First-principles data

With PET-MAD-S 1.6 (machine-learned potential), we obtain for Ag3AuIn8 (space group I4/m) a V/N of 23 Å³ per atom.
Calculations on Si (space group C2/m) with hybrid DFT (HSE06) yield a V/N of 21 Å³ per atom. As measured, Si (Fd-3m) has a volume of 20.02 Å³/atom (298 K, diffraction).
With PET-OMat-S (machine-learned potential), we obtain for Ga5Al3P6As2 (space group Cm) a V/N of 22 Å³ per atom.
With hybrid DFT (HSE06), we obtain for YbPd2Pt (space group P4/mmm) (ε_biax = -1.6% in the (001) plane) a V/N of 17 Å³ per atom.
Calculations on Mg3Zn5S8 (space group R3m) with DFT (r2SCAN) yield a V/N of 21 Å³ per atom.
With DFT (r2SCAN), we obtain for AlW3 (space group Immm) a V/N of 16 Å³ per atom.
Calculations on SrO4 (space group C2/c) with SevenNet-l3i5 (machine-learned potential) yield a V/N of 13 Å³ per atom.
With DFT (LDA), we obtain for Zn4P6N12O (space group I-43m) a V/N of 11 Å³ per atom.